Computed values

## hcp Pd (space group P63/mmc)
r²SCAN results
average volume per atom: 15.0 Å³ per atom
experiment: Pd (Fm-3m): volume 14.71 Å³/atom (diffraction)

## monoclinic In2V2O3S3 (space group C2), spins alternating (100) planes
GGA-PBE results
average volume per atom: 17.0 Å³ per atom

## orthorhombic CSi2O6 (space group C222)
GGA-PBEsol results
average volume per atom: 11.6 Å³ per atom

## K2ClBr (space group P4/mmm), at 3 GPa
SCAN results
average volume per atom: 29.1 Å³ per atom

## orthorhombic RhIrO4 (space group Pmn21), +2.25% uniaxial strain along [100]
GGA-PBEsol results
average volume per atom: 10.5 Å³ per atom

## demicheleite-(Br) (BiSBr) (space group Pnma), -2.4% uniaxial strain along [001]
PET-OMAD-S+D3(BJ) (machine-learned potential) results
average volume per atom: 24.7 Å³ per atom
experiment: unstrained BiSBr (Pnma): volume 26.00 Å³/atom (diffraction)

## hcp copper (space group P63/mmc), +1% biaxial strain in the (11-20) plane
GFN1-xTB (tight binding) results
average volume per atom: 14.1 Å³ per atom
experiment: unstrained Cu (Fm-3m): volume 11.83 Å³/atom (diffraction)

## tetragonal LiBeAs (space group P4/nmm)
r2SCAN+D3(BJ) results
average volume per atom: 14.0 Å³ per atom
experiment: volume 14.57 Å³/atom (diffraction)

## trigonal Ag2PbBiI (space group P3m1)
r2SCAN+rVV10 results
average volume per atom: 30.8 Å³ per atom

## TiAl3-type NbGa3
MACE-MPA-0 (machine-learned potential) results
average volume per atom: 15.8 Å³ per atom
experiment: volume 15.69 Å³/atom (diffraction)

## ecandrewsite (zinc metatitanate)
GGA-PBEsol results
average volume per atom: 10.3 Å³ per atom

## monoclinic Mn2VPb2O8 (space group P21/m)
PBE+U results
average volume per atom: 15.9 Å³ per atom

## monoclinic ordered Sn0.2Ge0.8Te (space group Cm), -1.2% biaxial strain in the (001) plane
PET-OMat-S (machine-learned potential) results
average volume per atom: 29.3 Å³ per atom

## β-trilithium antimonide
MACE-MPA-0 (machine-learned potential) results
average volume per atom: 17.6 Å³ per atom
experiment: volume 17.75 Å³/atom (diffraction)

## trigonal ordered Hf0.5Zr0.5S2 (space group P-3m1), +3% biaxial strain in the (0001) plane
DFT-LDA results
average volume per atom: 21.7 Å³ per atom

## trigonal Al2GaP2As (space group P3m1)
GGA-PBEsol results
average volume per atom: 21.2 Å³ per atom

## Cd2SeTe (space group P-4m2)
SevenNet-l3i5 (machine-learned potential) results
average volume per atom: 33.1 Å³ per atom

## tetragonal Sr2RuSnO6 (space group P4/mcc)
GGA-PBEsol results
average volume per atom: 12.6 Å³ per atom

## orthorhombic CoCu (space group Cmmm), at 5 GPa
MEAM (force field) results
remark: doubtful: it relaxed to a cell whose proportions differ from the given one's by over 8%
average volume per atom: 11.5 Å³ per atom

## ilmenite cadmium metastannate (space group R-3)
MACE-MPA-0+D3(BJ) (machine-learned potential) results
average volume per atom: 13.2 Å³ per atom

## monoclinic silver(I) phosphate (space group C2/c), -1% biaxial strain in the (010) plane
GGA-PBE results
average volume per atom: 14.4 Å³ per atom
experiment: unstrained Ag3PO4 (P-43n): volume 13.68 Å³/atom (diffraction)

## gamma-silver sulfoiodide
r²SCAN results
average volume per atom: 23.6 Å³ per atom
experiment: volume 23.06 Å³/atom (diffraction)

## cubic perovskite potassium trifluoromanganate
r²SCAN results
average volume per atom: 14.6 Å³ per atom
experiment: volume 14.65 Å³/atom (293 K, diffraction)

## tetragonal lead zirconium oxide (space group P4mm)
GGA-PBEsol results
average volume per atom: 14.4 Å³ per atom
experiment: PbZrO3 (Pbam): volume 14.27 Å³/atom (100 K, diffraction)